First-principles data

[PET-OMat-S (machine-learned potential)] La4 Se3 Sn1 in #139: compression modulus = 60 GPa
[DFT (PBEsol)] Ni3 O5 Sr2 in #65 (remark: doubtful): formation energy from the elements = -1.6 eV per atom
[PET-OMAD-S (machine-learned potential)] Hf1 Mo1 S6 Sn1 in #8 (remark: doubtful: it includes the strain energy of another functional's geometry): formation energy from the elements = -0.8 eV per atom
[B3PW91] GeAsS3 in C2/m, on the lattice of SiAsS3 (remark: doubtful): Im(ñ) at 589 nm = 0.000
[DFT-LDA] Se1 Te4 Zn5 in #8, uniaxial strain ∥ [001]: +2%: directionally averaged hole effective mass (harmonic mean) = 0.186 m_0, ΔE vs. the undeformed cell = 2.647 meV/atom, applied uniaxial stress (σ > 0 for tension) = 1.610 GPa
[DFT (PBEsol)] α-TiCr2, uniaxial strain ∥ [111]: +1.2%: ΔE vs. the undeformed cell = 1.245 meV/atom, applied uniaxial stress (σ > 0 for tension) = 2.700 GPa
[DFT-LDA] Au1 Ga2 Ni1 Zn4 in #123, at the lattice parameters of Zn4NiCuGa2: near-Fermi-level density of states (DOS, window half-width ≈ 0.2 eV) = 0.346 states/eV per atom
[EAM (force field)] Ag1 Al4 Cu2 in #166, P = 6 GPa: volume per atom = 15 Å^3/atom
[r2SCAN meta-GGA] Mo1 O8 Sr1 V2 in #12, -2.25% (010) biaxial strain: cell parameter a = 9.389 Å, b lattice parameter = 5.673 Å, length of lattice vector c = 6.606 Å, mass density = 3.902 g cm⁻³, average distance from each atom to its closest neighbor = 1.797 Å, shortest Mo–X distance (X in the first shell) = 1.939 Å
[DFT (PBEsol)] YZrSbO6 in P-31c (remark: doubtful): directionally averaged hole effective mass (harmonic mean) = 1.854 m_0
[DFT (PBEsol)] As1 Br2 Cl1 Sr3 in #123, -1% (001) biaxial strain: volume per atom = 32 Å^3/atom
[DFT (PBEsol)] As1 Ga1 in #194, at the lattice parameters of AlAs: near-Fermi-level density of states (DOS, window half-width ≈ 0.2 eV) = 0.377 states/eV per atom, Fermi velocity averaged over the Fermi surface = 8.460 10⁵ m/s
[DFT (PBEsol)] Au3 Cr1 in #194, up-down-up-down spin configuration: net spin moment = 0.0 μ_B/atom
[DFT (PBEsol)] In2Ga3Al3P8 in P3m1: average electron effective mass = 0.19 m_0
[PET-OMat-S (machine-learned potential)] Fe7 Si1 in #139 (remark: without LO-TO splitting): ω_max(Γ) = 338 cm^-1
[AM05] Co1 Ir1 Mo1 in #11 (remark: doubtful: it includes the strain energy of another functional's geometry): formation energy from the elements = -0.2 eV per atom
[DFT (PBEsol)] Co1 Ga1 U1 in #189, +2.4% (0001) biaxial strain: net spin moment = 0.4 μ_B/atom [measured: unstrained Co1 Ga1 U1 (P-62m): saturation moment per atom = 0.2167 μB (spontaneous magnetization)]
[r2SCAN meta-GGA] Pd1 Ta2 in #140, at the lattice parameters of Ta2Ni: average distance from each atom to its closest neighbor = 2.569 Å, average nearest-neighbor distance at the 10-coordinate Pd site = 2.599 Å
[r2SCAN+rVV10] In2 N3 P3 Sb4 in #156, at the lattice parameters of Ga2Sb4N3P3: near-Fermi-level density of states (DOS, window half-width ≈ 0.4 eV) = 0.355 states/eV per atom
[DFT-LDA] Rb2CaSnTe4 in I-42m: calculated band-gap energy = 1.0 eV
[RPA@r2SCAN] In1 Ni2 Pt1 in #119: formation energy from the elements = -0.3 eV per atom
[r2SCAN+D3(BJ)] C6H14P4O4Te2 in #2: average electron effective mass = 0.75 m_0
[r2SCAN meta-GGA] Ni6 Pb1 Zn1 in #187: near-Fermi-level density of states (DOS, window half-width ≈ 0.2 eV) = 0.884 states/eV per atom, spin polarization around the Fermi energy = -60.46 %, largest atomic spin magnetic moment = 0.324 μ_B
[GW (G0W0@r2SCAN)] C1 N1 O1 Rb1 in #160, at the lattice parameters of KNCO: calculated lowest direct bandgap = 7.982 eV